{"compound": "AuBi2 (111) surface", "space_group": "Fm-3m", "system": "4.1 Å thick film", "method": "DFT-PBE", "density of states within about 0.2 eV of the Fermi level [states/eV per atom]": 0.624}
{"compound": "trigonal barium silicide (11-20) surface", "space_group": "P-3m1", "system": "6.1 Å thick film", "method": "DFT-PBE", "density of states within about 0.2 eV of the Fermi level [states/eV per atom]": 0.572}
{"compound": "C11b niobium disilicide", "system": "neutral vacancy on the Nb sublattice, silicon-rich, 27 atoms/cell", "method": "DFT-PBE", "remark": "doubtful: it includes the strain energy of another functional's geometry", "defect formation energy [eV]": 3.24}
{"compound": "WMoS2Se2", "space_group": "Pm", "system": "2D sheet, layer count 2", "method": "rev-vdW-DF2", "calculated band gap [eV]": 0.86, "measured": "WMoS2Se2 (alloy, P63/mmc): optical gap 1.74 eV (nanostructure, UV-Vis absorbance)"}
{"compound": "hexagonal close-packed elemental ruthenium", "system": "neutral interstitial H, simulation box of 36 atoms", "method": "DFT-PBE", "density of states within about 0.4 eV of the Fermi level [states/eV per atom]": 0.814}
{"compound": "Au2InSb (100) surface", "space_group": "P21/m", "system": "11.2 Å thick film", "method": "r²SCAN+SOC", "remark": "doubtful", "density of states within about 0.2 eV of the Fermi level [states/eV per atom]": 0.351}
{"compound": "GeSi3O8", "space_group": "Cmmm", "system": "neutral O interstitial, supercell size: 24 atoms, reference: pure elements", "method": "AM05", "remark": "doubtful: it includes the strain energy of another functional's geometry", "defect formation energy [eV]": 4.20}
{"compound": "Nb4W8TaMo", "space_group": "Amm2", "method": "DFT-PBE", "calculated band gap [eV]": 0.00}